Computed values

Q: What does MACE-MPA-0 (machine-learned potential) give for MgTiO3 (magnesium titanium trioxide) (space group P4mm, tetragonal) (remark: without LO-TO splitting)?
A: The maximum zone-center phonon frequency (no LO-TO splitting) is 847 cm^-1.
In the lab, MgTiO3 (R-3) shows a highest zone-centre phonon of 714 cm⁻¹ (powder, 293 K, Raman spectroscopy).